DFT results

Q: What does r²SCAN give for K2HgSe2 (space group Ibam, No. 72)?
A: The volume is 32.8 Å³ per atom.

Task: estimate the r²SCAN result for KHgF3 (space group R3c, No. 161).
Answer: net magnetic moment 0.00 μB per atom

Task: estimate the GGA-PBEsol result for CaThF6 (space group Pmma).
Answer: formation energy -4.05 eV per atom

Q: What does r²SCAN give for Sr3CaSn2 (space group P42/mcm, No. 132)?
A: The net magnetic moment is 0.00 μB per atom.

Task: estimate the r²SCAN result for GdCuAu (space group Pnma).
Answer: largest atomic moment 7.15 μB, magnetisation 1.46 T, size of the spin polarisation at Fermi level 7 % and lead of parallel spins over the best other order 5.5 meV per magnetic atom

Task: estimate the DD-r²SCANH with spin-orbit coupling result for Tl4Ba3O5 (space group P-3m1, No. 164).
Answer: excess of the least direct gap over the band gap by DD-r2SCANH 0.04 eV

Q: What does GGA-PBE give for Ti3CO2 (space group Immm, No. 71)?
A: The formation energy is -1.98 eV per atom.

Task: estimate the HSE result for PdF4 (space group I-4).
Answer: calculated band gap 2.94 eV

Q: What does r²SCAN give for KPtAs (space group P63/mcm, No. 193)?
A: The volume is 25.5 Å³ per atom.

Task: estimate the r²SCAN result for Mn4Co8Sn3Sb (space group Pm-3m).
Answer: largest atomic moment 3.46 μB, magnetisation 1.17 T, size of the spin polarisation at Fermi level 56 % and lead of parallel spins over the best other order 93 meV per magnetic atom
As measured, Co2MnSn0.75Sb0.25 (alloy, Fm-3m) has a saturation moment per atom of 1.265 μB (5 K, SQUID).

Q: What does r²SCAN give for Rb3VO4 (space group I-43m)?
A: The net magnetic moment is 0.00 μB per atom.

Q: What does r²SCAN give for V3BrCl5 (space group P31m, No. 157)?
A: The formation energy is -1.65 eV per atom.